First-principles data

* Mo-Rh compound MoRh3 (space group #221): r2SCAN DOS within ~0.2 eV of EF 0.894 states/eV per atom, mean magnitude of the group velocity on the Fermi surface 3.974 10⁵ m/s, Voigt–Reuss–Hill shear modulus 160.1 GPa, Young's modulus (Voigt–Reuss–Hill average) 406.4 GPa, stiffness matrix element C11 459.3 GPa, stiffness matrix element C12 210.8 GPa
* LiNiGe (space group Pnma): PBE volume per atom 14.2 A^3/atom
* AsGaN2 (space group P3m1): MACE-MPA-0 (machine-learned potential) minimum optical phonon frequency ω_min at the Γ point (imaginary modes negative) 61.64 1/cm
* yttrium niobium oxide (YNbO4) (space group #4): r2SCAN computed E_gap 3.03 eV; vs experiment: YNbO4 (monoclinic fergusonite, C2/c): band gap = 4.56 eV (powder, 300 K, diffuse reflectance)
* TiSiC2 (space group #156): PBEsol lattice constant a 3.176 Å, c 15.90 Å, density ρ 3.586 g/cm³, mean NN distance 1.932 Å
* Ga7AlP8 (space group P3m1): PBEsol volume per atom 20.1 A^3/atom
* tin silicide (SnSi5) (space group #164), using the GeSi5 cell parameters: PET-OMAD-S (machine-learned potential) minimum optical phonon frequency ω_min at the Γ point (imaginary modes negative) 29.61 1/cm
* titanium molybdenum carbide (TiMoC) (space group #160): PBE ab-plane ρ × λ 14.69 10⁻¹⁶ Ω m², bulk resistivity × MFP, c direction 12.00 10⁻¹⁶ Ω m²
* beta-tin Si (space group I41/amd), +2.4% uniaxial strain along [110]: PBEsol minimum optical phonon frequency ω_min at the Γ point (imaginary modes negative) 119.6 1/cm
* lead tin selenide (Pb4SnSe5) (space group #139), uniaxial strain ε = -0.8% along [001]: GFN1-xTB (tight binding) strain energy Es 1.476 meV/atom, tension-positive uniaxial stress -2.387 GPa
* calcium scandium vanadium oxide (Ca2ScVO6) (space group #87), ε_biax = +2% in the (001) plane, all other strains zero: LDA computed smallest direct gap 1.577 eV
* copper nickel oxide (CuNi2O3) (space group #12): r2SCAN DOS within ~0.4 eV of EF 0.391 states/eV per atom, spin polarisation of the electronic states near the Fermi level -2.90 %, largest single-site spin moment (m_max) 1.512 μ_B
* SnCdGe2O7 (space group #5), biaxially strained by -2.4% in the (001) plane: GW (G₀W₀@PBEsol) computed smallest direct gap 4.051 eV
* ZnWO4 (space group P2/c), +2% uniaxial strain along [010]: SevenNet-l3i5+D3(BJ) (machine-learned potential) strain energy Es 1.799 meV/atom, tension-positive uniaxial stress 2.517 GPa
* ordered Ga1.5Al0.5NP (space group #8), -2.4% [010] uniaxial strain, lateral dimensions fixed: PBEsol computed E_gap 0.00 eV
* GaSb (space group R-3m), at 2 GPa: revTPSS DOS within ~0.2 eV of EF 0.495 states/eV per atom, mean magnitude of the group velocity on the Fermi surface 13.69 10⁵ m/s
* rubidium nickel telluride (Rb2NiTe2) (space group #71), uniaxial strain ε = -2% along [010]: MACE-MPA-0 (machine-learned potential) volume per atom 34.5 A^3/atom
* Mg3Sn2O5 (space group Immm): r2SCAN (remark: doubtful: it includes the strain energy of another functional's geometry) E_f -2.18 eV atom⁻¹
* Ga3NSb2 (space group #44): PBE (remark: doubtful) DOS within ~0.2 eV of EF 0.113 states/eV per atom
* indium gallium nitride (In2GaN3) (space group #6), +2.4% [010] uniaxial strain, lateral dimensions fixed: PBEsol mean NN distance 2.048 Å, distance from gallium to the closest atom in its first coordination shell 1.966 Å, longest Ga–neighbour distance in the first coordination sphere 2.040 Å
* defect chalcopyrite Ga2ZnS4, ε_biax = +2% in the (001) plane, all other strains zero: r2SCAN electron effective mass 0.24 m_e
* Zr3TiO8 (space group P-4m2): rigid-ion Morse (force field) (remark: doubtful) volume per atom 10.8 A^3/atom
* NiCoSi2As2 (space group #160), +1.2% shear deformation between [1-100] and [11-20]: PBE mean NN distance 2.386 Å, distance from silicon to the closest atom in its first coordination shell 2.337 Å, longest Si–neighbour distance in the first coordination sphere 2.917 Å
* ordered Ta0.5Nb0.5Si (space group #71): PET-OMat-S (machine-learned potential) (remark: without LO-TO splitting) highest optical phonon frequency at Γ 378 1/cm